Calculated properties

PET-MAD, by classical dynamics gives monoclinic Cu₂HfGeS₄ [Cm] (element: Cu, temperature: 600, vacancies: 0) a universal-potential MD activation energy Q for copper diffusion in the ideal crystal of 0.48 eV. LDA (rigid bands) gives CN|Ge1Si1Ge2Si1|CN at −3% strain with 8.3×10¹² electrons per cm² a Stark shift of Eg of -62 meV and a capacitive equivalent thickness of 1.88 nm. DFT (r2SCAN) predicts that orthorhombic Sr(OH)₂ [Pnma] has a volume per atom of 11.6 A^3/atom. optB86b-vdW gives monoclinic ThZr₃ICl₃ [Pm] a volume per atom of 26.8 A^3/atom. DFT (r2SCAN) predicts that Si: the Si(001) surface with 1 Cl and 2 H added, structure 2792e0 has a ΔE vs. initial structure of -7.26 eV. DFT (PBEsol) gives the cation-first Al₄AsSb₃/GaIn₃As₄ interface with GaIn₃As₄ under +0.8% strain an abs(ε_barrier) of 0.152 %. r²SCAN+rVV10 predicts that wurtzite AlAs [P63mc] has a magnetic moment of 0.00 μ_B/atom. HSE06+D3 gives monoclinic ZrNF [P2₁/c] a magnetic moment of 0.00 μ_B/atom. r²SCAN+rVV10 gives rhombohedral InAcI [R3̄m] a calculated VBM–CBM gap of 0.11 eV. DFT (r2SCAN) gives hexagonal ZrTcP [P6̄2m] a magnetic moment of 0.00 μ_B/atom. r²SCAN+rVV10 gives Cs3Ir4Sn4 [I-43m] a formation energy of 0.02 eV atom⁻¹. hybrid DFT (HSE06) gives MgSc₂S₄ thiospinel a calculated VBM–CBM gap of 2.63 eV. In experiments on it, the band gap is 3.0 eV (powder, 300 K, optical).